* hexagonal Ti₆RuTe₂ [P-62m, hexagonal]: PET-OMat-S (machine-learned potential) lowest optical phonon at the zone centre (negative if imaginary) 81.34 cm⁻¹
* NiSi2 [Fm-3m], +2% uniaxial strain along [110]: r2SCAN density of states within about 0.2 eV of the Fermi level 0.272 states/eV per atom, mean Fermi velocity 6.594 10⁵ m/s, Drude plasma energy (mean over directions) 5.340 eV, resistivity times mean free path, ρλ (mean over directions) 13.96 10⁻¹⁶ Ω m², energy relative to the unstrained cell 1.913 meV/atom, uniaxial stress, positive in tension 2.954 GPa [experiment: unstrained NiSi2 (Fm-3m): plasma energy 4.6 eV]
* tetragonal ordered Sc₄ZrZn₀.₅Hg₀.₅ [I4/mmm, tetragonal], +2% uniaxial strain along [110], other dimensions held: r2SCAN mean distance to the nearest neighbour 3.091 Å, shortest distance from Zn to its first shell of neighbours 2.971 Å, longest distance from Zn to its first shell of neighbours 3.311 Å
* MgCuZn [Pm]: WC density of states within about 0.2 eV of the Fermi level 0.232 states/eV per atom
* SiC2N4 [Pn-3m]: HSE06 calculated band gap 5.6 eV
* tetragonal V₄GaSn [P4/mmm, tetragonal]: HSE06 bulk modulus 173 GPa
* triclinic ordered ZrS₂Br₁.₅Cl₀.₅ [P1, triclinic]: HSE06+D3(BJ) volume 24 Å³ per atom
* rhombohedral RbCeS₂ [R-3m, rhombohedral], -1.2% uniaxial strain along [1-100]: MACE-MPA-0 (machine-learned potential) lowest optical phonon at the zone centre (negative if imaginary) 65.46 cm⁻¹
* orthorhombic HfNbNi [Ima2, orthorhombic]: r2SCAN density 11.06 g/cm³, mean distance to the nearest neighbour 2.610 Å, lattice constant a 4.992 Å, lattice constant b 6.286 Å, lattice constant c 6.316 Å, mean distance from the Hf site to its 15 nearest neighbours 3.049 Å
* Ti₂ZnN MAX phase, -1% biaxial strain in the (0001) plane: r2SCAN density of states within about 0.2 eV of the Fermi level 0.535 states/eV per atom, energy relative to the unstrained cell 2.915 meV/atom, mean in-plane stress, positive in tension -3.234 GPa
* rhombohedral ordered Si₀.₅Ge₀.₅ [R-3m, rhombohedral], -1.5% biaxial strain in the (0001) plane: PBEsol on HSE06 bands + spin-orbit coupling (remark: doubtful) hole mobility at 300 K (mean over directions) 5004 cm²/(V s), hole mobility at 300 K (in the strained plane, on average) 6964 cm²/(V s), hole mobility at 300 K (normal to the strained plane) 1085 cm²/(V s)
* tetragonal CuIn₂AsSe₂ [I-4m2, tetragonal], +1.5% biaxial strain in the (001) plane: PBEsol (remark: without LO-TO splitting) top optical phonon 216 cm⁻¹